crystal, space group, system, method, remark, calculated band gap Eg [eV], measured
AsBiPb2Rb2, P3m1, -, HSE12s, doubtful, 0.44, -
CuInSSe, Pm, "m/n superlattice, m = 2, n = 2", HSE, -, 0.92, "CuInSSe (I-42d): band gap 1.25 eV (powder, diffuse reflectance)"
Ga2NdSb, P4/mmm, -, GGA-PBEsol, -, 0.00, -
GeLa4PTe2, Cmmm, -, HSE, -, 0.00, -
AsPSiZn, P-4, "m/n superlattice, m = 2, n = 2", HSE, -, 1.90, -
FPSrZn, P4/nmm, -, GGA-PBEsol, -, 0.80, -
S2Se2TiZr, P21/m, "m/n superlattice, m = 2, n = 2", HSE06+D3(BJ), -, 0.48, -
AlCoNiTa, F-43m, "m/n superlattice, m = 1, n = 1", v2-sregTM, -, 0.00, -
CdN2Si, I-42d, -, LAK, -, 2.30, -
Cr2Co2SiGe, P-6m2, 1 + 1 superlattice, LDA, -, 0.00, -
GeLi2Lu2Pd2Si, R3m, "m/n superlattice, m = 1, n = 1", HSE, -, 0.62, -
Ir2SSeSn2, Pc, "m/n superlattice, m = 2, n = 2", GW (G0W0 from r²SCAN), -, 1.10, -
PdSeTe, P-3m1, "m/n superlattice, m = 2, n = 2", HSEsol, -, 0.00, -
BCCr4, P4/mbm, "m/n superlattice, m = 2, n = 2", HSE12, -, 0.00, -
AsCrMnP, P21, "m/n superlattice, m = 2, n = 2", HSE12, -, 0.00, -
TlKCdO2, I4mm, -, TPSS, -, 1.14, -
Zr2Fe3W, R-3m, -, r²SCAN+rVV10, -, 0.00, -
BiSbO4, I41/a, -, WC, -, 2.40, -
Zr2Ta2SeSTe6, P3m1, 1 + 1 superlattice, M06-SX, -, 0.00, -
tetragonal BaO2, -, -, HSE, -, 3.80, -
YbNiPtAs2, Cmme, 1 + 1 superlattice, HSE, -, 0.00, -
GaInSSe2, -, "two-dimensional (2D) nanosheet, two monolayers stacked with a 180° twist, selenium above gallium", HSE06+D3(BJ), "doubtful: the run may have ended in a false, metastable or unconverged electronic or spin state", 0.26, -
AlGaSSe, -, "two-dimensional (2D) nanosheet, two monolayers stacked with a 180° twist, selenium above selenium", HSE06+D3, -, 2.29, -
In2SeS, -, "sheet, two layers, parallel, S over Se", HSE06@PBE, -, 2.03, -
GeNiRuSiSr, Imm2, "m/n superlattice, m = 1, n = 1", TPSS, -, 0.00, -
MgZnO2, P3m1, 2 + 2 superlattice, EV93, -, 2.05, "MgZnO2 (alloy, P63mc): band gap 4.5 eV (film)"
PbPt10Sn, Pmmm, "m/n superlattice, m = 1, n = 1", MVS, -, 0.00, -
AlGaNi2Sn, P2/m, "m/n superlattice, m = 1, n = 1", GGA-PBEsol, -, 0.00, -
PtGeO, Pca21, -, DD-RSH-CAM, -, 1.73, -
AgBrGa2S3, Cm, -, AM05, -, 1.47, -
AgAlCuGaSe2Te2, C2, "m/n superlattice, m = 1, n = 1", HSE, -, 1.53, -
AgAuIn2, Pmc21, "m/n superlattice, m = 1, n = 1", HSE12s+SOC, -, 0.00, -